formula, symmetry, system, theory, remark, result, lab value
WMoTe4, -, "nanosheet, strained -1.2% along both in-plane axes", HSE06@PBE, -, calculated direct band gap 1.657 eV, -
WMoS4, "Pm, monoclinic", +1% (001) biaxial strain, HSE06@PBE, -, calculated direct band gap 2.121 eV, "unstrained WMoS4 (alloy, P63/mmc): smallest direct gap = 1.92 eV (80 K, reflectance)"
β-Ge3N4, P63/m, -, HSE06@PBE, -, calculated direct band gap 3.138 eV, -
cadmium indium telluride, "I-4, tetragonal", fixed CdGa2Te4 cell, PBE0@PBE, -, calculated band gap 2.00 eV, "unstrained CdIn2Te4 (I-4): band gap = 1.2 eV (295 K, photocurrent spectroscopy)"
rutile tin dioxide, "P4_2/mnm, tetragonal", 12 GPa, PBE, -, conduction-band effective mass 0.16 m₀, SnO2 (P42/mnm) at ambient pressure: electron mass = 0.3 m_e (density-of-states)
InAl3P4, "P3m1, trigonal", +1% (11-20) biaxial strain, PBE, -, hole effective mass (harmonic mean over directions) 0.355 m₀; strain energy 2.050 meV atom⁻¹; half-trace of the in-plane stress tensor (compression negative) 1.536 GPa, -
BiAlO3, "Imma, orthorhombic", -, r²SCAN, -, mean atomic volume 10.8 Å³ per atom, -
Rb3CrF6, "I4/mmm, tetragonal", -, PBE+U, -, largest on-site spin moment 2.868 μB, -
CrVSe2Te2, "P-6m2, hexagonal", +3% (0001) biaxial strain, rev-vdW-DF2, -, lattice parameter a 3.462 Å; cell parameter along the c axis 12.92 Å; crystallographic density Dx 6.391 g/cm³; average nearest-neighbor distance 2.593 Å; minimum distance from Se to its nearest neighbors 2.508 Å; first-shell Se bond distance (max.) 2.508 Å, -
geikielite (magnesium titanate), -, -2% (0001) biaxial strain, PET-OMAD-S (machine-learned potential), -, strain energy 10.32 meV atom⁻¹; half-trace of the in-plane stress tensor (compression negative) -8.270 GPa, -
GaAlNAs, "P3m1, trigonal", +1.5% [1-100] uniaxial strain, PBEsol, -, mean density of states in a window of roughly ±0.2 eV centred on EF 0.142 states/eV per atom; uniaxial stress (tension positive) 1.347 GPa, -
Ge7C, "C2/m, monoclinic", -, LDA, -, E_form 0.29 eV/atom, -
ScGa2PO7, "Cm, monoclinic", -0.75% [010] uniaxial strain, LDA, -, lattice parameter a 6.472 Å; cell parameter along the b axis 7.587 Å; cell parameter along the c axis 5.376 Å; crystallographic density Dx 4.349 g/cm³; average nearest-neighbor distance 1.709 Å; minimum distance from P to its nearest neighbors 1.522 Å, -
WMoO6, "P4/n, tetragonal", -, LDA, doubtful: it includes the strain energy of another functional's geometry, E_form -2.34 eV/atom, -
Ti2CO2, I-4m2, on the lattice of Ge2CO2, PBE+D3(BJ), doubtful, mean high-frequency relative permittivity 8.054; mean long-wavelength refractive index 2.838, -
YNiP, "P6_3/mmc, hexagonal", -, PBE, -, mean atomic volume 16.9 Å³ per atom, -
Rb3Bi, "Fm-3m, cubic", 2 GPa, PBEsol, -, hole effective mass (harmonic mean over directions) 0.683 m₀, -
Mn3AuZn2, Cmmm, "+1.6% uniaxial strain along [001], other dimensions held", WC, -, mean density of states in a window of roughly ±0.2 eV centred on EF 0.854 states/eV per atom; near-EF spin polarization -59.00 %; largest on-site spin moment 3.288 μB, -
SrCaTa2O6, I-42m, -, r²SCAN, -, mean density of states in a window of roughly ±0.2 eV centred on EF 0.267 states/eV per atom, -
paraelectric lithium niobate, -, -, PBEsol, -, calculated direct band gap 2.654 eV, "LiNbO3 (R3c): smallest direct gap = 3.9 eV (single crystal, 298 K, direct transition)"
InGa2SbAs2, P3m1, -, MACE-MPA-0 (machine-learned potential), -, single-crystal elastic constant C44 21.32 GPa, -
ScNiO3, P4mm, at 6 GPa, PBEsol, -, relative volume change -4.074 %, -
Pb3SnNb2O9, P4/mmm, -, MACE-MPA-0 (machine-learned potential), without LO-TO splitting, top zone-centre optical mode 601 1/cm, -
sodium oxide, "Fm-3m, cubic", strained +1.5% in shear between [001] and [110], LDA, -, calculated direct band gap 2.165 eV, -
InGa2N3, "P3m1, trigonal", +1.2% [1-100] uniaxial strain, PBEsol, -, lattice parameter a 3.316 Å; cell parameter along the c axis 8.114 Å; crystallographic density Dx 6.419 g/cm³; average nearest-neighbor distance 1.969 Å; minimum distance from N to its nearest neighbors 1.917 Å; first-shell N bond distance (max.) 2.166 Å, -
scandium aluminate, "Cm, monoclinic", -1.6% [100] uniaxial strain, r²SCAN, doubtful, conduction-band effective mass 1.69 m₀, -
In3AlN4, R3m, -, PBE, -, lattice parameter a 3.447 Å; cell parameter along the c axis 34.08 Å; crystallographic density Dx 6.072 g/cm³; average nearest-neighbor distance 2.069 Å, -
Ag3In3Sn2, Pmm2, -, PBEsol, -, mean density of states in a window of roughly ±0.2 eV centred on EF 0.371 states/eV per atom, -
LaLuF6, "P2/m, monoclinic", +2.4% [010] uniaxial strain, PBEsol, -, calculated direct band gap 6.444 eV, -
hexagonal sodium carbonate, -, +1.5% (0001) biaxial strain, PBE, -, lattice strain Δd/d0 of the (0001) planes -1.515 %, -
Nb3AlC2, P63/mmc, -, RPBE, -, mean density of states in a window of roughly ±0.4 eV centred on EF 0.286 states/eV per atom, -
RuNi6Al, "P4/mmm, tetragonal", -, PBE, -, mean atomic volume 11.6 Å³ per atom, -